Simulation summary

Formula	Space group	System	Functional	Remark	Work function [eV]	experimental value
D019 Ir₃Mo	-	(0001) slab, 6.6 Å thick film	r²SCAN	-	5.40	-
Ba5Ga	P4/mmm	(110) surface, 11.7 Å film	GAM	-	2.44	-
ScSb₃Se₄Te₂	-	Cd_Sb (site 3 of 3) in a sheet, 1 out of 6	r²SCAN	doubtful	6.08	-
tetragonal Cr₅V₃	P4/mmm	(110) slab, 6.1 Å thick film	r2SCAN+rVV10	-	4.98	-
tetragonal Sn₂InCu	P4/mmm	(110) slab, 9.1 Å thick film	HSEsol	-	4.07	-
AuAl	P4/nmm	(001) surface, 21.0 Å film	WC	-	4.26	-
Ti₂Hf₃Se₈Te₂	-	Cl_Se (site 1 of 8) in a sheet, 1 out of 16	HSE	-	4.93	-
cubic IrCa₆Sr₂	Fm3̄m	(111) slab, 13.0 Å thick film	HSE	-	2.71	-
CaBi	P63/mmc	(10-10) surface, 8.4 Å film	r²SCAN	doubtful	2.88	-
orthorhombic Zr₂Hf	Cmcm	(001) slab, 12.7 Å thick film	GGA-PBEsol	-	4.34	-
NbTiO₄	-	(110) film, ~7 Å thick ({100} of the parent tetragonal lattice), outermost O replaced by Se	HSE	-	5.22	-
NiSe	P63/m	(0001) surface, 7.5 Å film	r²SCAN	-	4.86	-
monoclinic V₂AlTiC₄	C2/m	(010) slab, 7.4 Å thick film	GGA-PBEsol	-	4.69	-
MnP-type IrSi	-	(010) slab, 9.7 Å thick film	r2SCAN+SOC	-	4.91	IrSi (Pnma): work function 5.08 eV (photoemission in UHV)
Mo2CSi	P-6m2	(11-20) surface, 5.9 Å film	GGA-PBEsol	-	4.07	-
hexagonal Zn₃Mo	P6₃/mmc	(0001) slab, 15.5 Å thick film	GGA-PBEsol	-	4.52	-
rhombohedral Cu₅Ni₂Co	R3m	(112̄0) slab, 5.0 Å thick film	r2SCAN+rVV10	-	4.43	-
Ca4AuSnN2	Amm2	(010) surface, 3.5 Å film	optB88-vdW	doubtful: the cells may differ in a second way, such as a distortion that only some of them made, so their differences needn't come from the stated change	2.79	-
YI3	-	neutral Y vacancy in a sheet, 32-atom cell	GGA-PBEsol	doubtful	5.82	-
hexagonal In₃AuCa₃Ge₂	P6̄2m	(101̄0) slab, 19.0 Å thick film	GGA-PBEsol	-	3.20	-
orthorhombic AuNi₂La₂	Cmmm	(100) slab, 7.8 Å thick film	HSE	-	3.13	-
tetragonal Ru₂HoGe₂	I4/mmm	(100) slab, 8.4 Å thick film	GGA-PBEsol	-	4.34	-
Zr2TaSe6	R-3	sheet, 2 layers	vdW-DF2	-	5.37	-
VNiGe	P21/m	(010) surface, 12.1 Å film	N12	-	4.30	-